Calculated properties

DFT (LDA) run on CuAl2-type AgIn₂, +0.8% (001) biaxial strain finished: V/N = 21.3 Å³/atom [experimental value: unstrained AgIn2 (I4/mcm): volume 22.17 Å³/atom (diffraction)]